Simulation summary

ScB4N5 (space group R3m) by LDA (remark: doubtful: it includes the strain energy of another functional's geometry) => enthalpy of formation -1.3 eV per atom
Pd₃AuSn₂ intermetallic (space group P3̄m1), under uniaxial strain of +1% in the [11̄00] direction by PW91 => volume per atom 18 Å³/atom
MgTiO3 (space group C2/m), +2% biaxial strain in the (001) plane by MACE-MPA-0+D3(BJ) (machine-learned potential) => strain energy Es 7.085 meV atom⁻¹, mean in-plane normal stress in the tension-positive convention 5.019 GPa
NiAs-type titanium monoarsenide, (0001) biaxial strain, ε = +0.8% by LDA => DOS within ~0.2 eV of EF 0.784 states/eV per atom, mean Fermi speed 3.008 10⁵ m/s, strain energy Es 0.911 meV atom⁻¹, mean in-plane normal stress in the tension-positive convention 1.251 GPa
ZrSiO₄ (zirconium(IV) silicate) (space group Pmma) by PBE => electron effective mass m* 0.99 m_0
tin platinum selenide (SnPt₃Se₈) (space group C2/m) by rev-vdW-DF2 (remark: doubtful: it includes the strain energy of another functional's geometry) => enthalpy of formation -0.3 eV per atom
Ga₆S₂Se₃Te, two-dimensional structure by HSE06@PBE (remark: doubtful) => IP 6.2 eV
barium hafnium oxide (Ba₂HfO₄) (space group I4/mmm) by GW (G0W0@PBEsol) => calculated minimum vertical band gap 5.092 eV
cubic nickelous oxide, (110) biaxial strain, ε = +0.8% by MACE-MPA-0 (machine-learned potential) (remark: not the ground state) => strain energy Es 1.523 meV atom⁻¹, mean in-plane normal stress in the tension-positive convention 3.183 GPa
Se (elemental selenium) (space group P3₁21) by vdW-DF2 => volume per atom 31 Å³/atom; vs measured: volume 27.10 Å³/atom (diffraction)
tetragonal barium metatitanate (space group P4mm) by PBE => volume per atom 14 Å³/atom; vs measured: volume 12.81 Å³/atom (298 K, diffraction)
AsO₆PbSb (space group P312) by HSE06@PBE => calculated VBM–CBM gap 3.1 eV
Ge₄SeSnTe₄ (space group R3m), (0001) biaxial strain, ε = +1.2% by rVV10 => calculated VBM–CBM gap 0.7 eV
lead tin oxide (PbSnO₂) (space group Cmc2₁), at 1.5 GPa by LDA => orientationally averaged effective hole mass (harmonic average) 1.484 m_0
cubic vanadium(III) nitride by revPBE => volume per atom 9 Å³/atom; vs measured: volume 8.77 Å³/atom (diffraction)
rock-salt strontium monosulfide, (110) biaxial strain, ε = +3.6% by PBEsol => volume per atom 28 Å³/atom; vs measured: unstrained SrS (Fm-3m): volume 27.27 Å³/atom (diffraction)
Sr3MgPtO6 (space group R-3c), -0.8% uniaxial strain along [1-100] by PBE (remark: doubtful) => electron effective mass m* 5.49 m_0
Bi₂In₃Sb₂ScTe₁₂, two-dimensional structure, in-plane strain: -1.5%, biaxial by PBE => strain energy Es 3.283 meV atom⁻¹, mean normal membrane stress (tension positive) -1.102 N/m
bcc titanium, at 5 GPa by r²SCAN => DOS within ~0.2 eV of EF 2.080 states/eV per atom, mean Fermi speed 3.176 10⁵ m/s
TaWRu₂ intermetallic (space group Pmmm) by PET-OMat-S (machine-learned potential) => volume per atom 16 Å³/atom
RbTeSeO6 (space group Imma) by rev-vdW-DF2 => DOS within ~0.4 eV of EF 0.093 states/eV per atom
Bi2O2Se (space group I4/mmm), +3% uniaxial strain along [001] by MACE-MPA-0+D3(BJ) (machine-learned potential) => strain energy Es 5.597 meV atom⁻¹, uniaxial tensile stress (negative in compression) 3.162 GPa
GaIn₃Se₂Te₂ (space group P3m1), under uniaxial strain of -2% in the [11̄00] direction by PBE+D3(BJ) => volume per atom 30 Å³/atom
Al₂AsSb (space group P4̄m2), (001) biaxial strain, ε = +2% by PBEsol (remark: without LO-TO splitting) => highest optical phonon frequency at Γ 344 cm⁻¹